When rhombohedral B4C is calculated with PET-OMAD, Reuss's bound at 300 K, on a structure that the potential relaxed and DFT didn't, the bulk modulus is 206 GPa. Experimentally, B4C (R-3m) has a bulk modulus of 234.9 GPa (ceramic, 298 K, ultrasonic).

When stannite Cu2CoSnS4 is calculated with BLYP, the formation energy is -0.4 eV/atom.

When MnWO4 in P2/c is calculated with vdW-DF-cx (remark: in its own antiferromagnetic order), the magnetic moment is 0.0 μB/atom.

We ran DFT (LDA) on tetragonal PtHg2 in #123 and found that its volume is 21 Å³/atom. Experimentally, it has a volume of 21.33 Å³/atom (diffraction).